DFT results

## K2U3Te4O18 (P-1)
r2SCAN+rVV10 results
volume: 15.5 Å3/atom

## V5Te8(010) slab (C2/m)
r²SCAN results
work function Φ: 5.01 eV

## Zr3Ga2 (P4/mbm)
r²SCAN results
highest magnetic moment on any atom: 0.57 μB
saturation magnetization: 0.00 T
abs((N_↑ − N_↓)/(N_↑ + N_↓)) at EF: 0.00 %
E(lowest non-FM order) − E(FM): -37 meV per magnetic atom

## aluminum
r²SCAN results
calculated density: 2.82 g cm⁻³
formation energy ΔEcp relative to the most competing phases: 1 meV per atom
energy of cohesion: 3.59 eV atom⁻¹
density of states at the Fermi level: 0.37 per eV per atom
lab value: density 2.7 g/cm³ (fcc), cohesive energy 3.39 eV per atom (0 K)

## Ti2ReB2(111) slab (P4/mbm)
r²SCAN results
surface energy σ: 3.58 J/m²

## zinc-blende cadmium sulphide, Al_i
the study of a defect (r2SCAN, against HSE06's band edges) results
ΔEf of the defect at midgap under optimal growth conditions for its formation: 0.55 eV
interstitial E_f at EF = Eg/2 (elemental chemical potential): -0.29 eV

## ZnSc8In4O18 (P3), spin-paired calculation
r²SCAN results
calculated bandgap: 2.16 eV

## monoclinic Ba2BiTaO6
r2SCAN+rVV10 results
volume: 15.6 Å3/atom

## Ce2Ni3Ru3B4(10-10) slab (P6/mmm), sites: 2
RPA, on RPBE's structures results
ΔE_ads of CO at the RPA level: -1.86 eV

## potassium fluoride (Fm-3m)
r2SCAN+rVV10 results
magnetization M: 0.00 μB per atom

## SrMg2Sb2 (P-3m1)
the study of doping limits (r2SCAN, against HSE06's band edges) results
E_CBM − E_pin for n-type doping: -0.34 eV
VBM-referenced Fermi energy at the hole-doping limit: -0.29 eV

## SrAl2O4 (C2)
r²SCAN results
formation enthalpy: -3.32 eV atom⁻¹
lab value: SrAl2O4 (P21): formation enthalpy -554.98 kcal/mol (298 K)

## Sr16BiSc7W8O48 (P-1)
r2SCAN+U results
calculated bandgap: 1.07 eV

## Y4As2O (I4/mmm)
r2SCAN+rVV10 results
shear modulus μ: 48 GPa
Young's modulus (Y): 124 GPa

## LuCrB4 (Cmmm), spin-paired calculation
r2SCAN+rVV10 results
calculated density: 8.09 g cm⁻³
energy of cohesion: 6.30 eV atom⁻¹
density of states at the Fermi level: 0.06 per eV per atom

## GdSiBr (P-3m1)
r2SCAN+rVV10 results
formation enthalpy: -1.37 eV atom⁻¹

## Mg2TaN3(10-1) slab (C2/m)
r²SCAN results
remark: on (10−1), next to N and Ta
r2SCAN H2(g) dissociative chemisorption barrier: 0.399 eV
dissociation barrier of adsorbed H2 (r2SCAN): 0.46 eV
r²SCAN transition state energy for dissociative chemisorption of H2: 0.40 eV
r2SCAN energy of H2 fragments coadsorbed on neighboring sites: -0.50 eV

## Li4Ta3NbO12 (R3)
G0W0@r2SCAN results
calculated G₀W₀ quasiparticle band gap: 5.66 eV
lab value: LiNb0.25Ta0.75O3 (alloy, R3c): band gap 4.18 eV (diffuse reflectance)

## AgTa2Te4 (Pm)
r²SCAN results
magnetization M: 0.00 μB per atom

## SrSn3Se4 (Pm)
G0W0 with the Wannier-Mott model (from r2SCAN) results
energy of the lowest-lying direct excitonic state at the G₀W₀+BSE level: 1.15 eV

## YBiTe3 (R3m)
r2SCAN+rVV10 results
calculated density: 6.55 g cm⁻³
formation energy ΔEcp relative to the most competing phases: 26 meV per atom
energy of cohesion: 3.83 eV atom⁻¹
lab value: YBiTe3 (Bi2Te2S type, R-3m): density 6.7 g/cm³ (X-ray density)

## scheelite-type barium molybdate (I4_1/a)
HSE06 results
volume: 16.9 Å3/atom
lab value: volume 16.67 Å³/atom (298 K, diffraction)

## Zr5SiSb3 (P6_3/mcm)
r²SCAN results
volume: 21.0 Å3/atom

## Cu2PdTe6(10-3) slab (P2_1/c)
r2SCAN+rVV10 results
surface energy σ: 0.43 J/m²

## BiGa2Se4 (P4/nnc)
G0W0 with spin-orbit coupling results
calculated bandgap: 2.41 eV

## Hf2TcPd (Fm-3m)
r²SCAN results
B0: 182 GPa

## BaAl3Si (I4mm)
PBEsol results
average vacancy-set energy: 0.98 eV

## Hf5ZrN6 (P6_3/mcm)
r²SCAN results
B0: 273 GPa

## TiP-type zirconium monoarsenide(10-10) slab
r²SCAN results
ΔE_ads of undissociated NH3 at the r²SCAN level: -1.19 eV

## Sc5Bi4As(001) slab (I4/mmm)
r2SCAN+rVV10 results
surface energy σ: 0.59 J/m²

## Zn2TeSe (P-4m2), B_i
r2SCAN+rVV10 results
binding energy (BE) of one additional B atom: -3.78 eV
partial atomic volume of a single added B atom: 19.4 Å^3
change in total magnetization of the cell upon insertion of one B atom: 1 μB

## Mg2InSbN4 (Pmn2_1), B_i
r²SCAN results
remark: may include the filling of a band, with the framework broken
binding energy (BE) of one additional B atom: -1.85 eV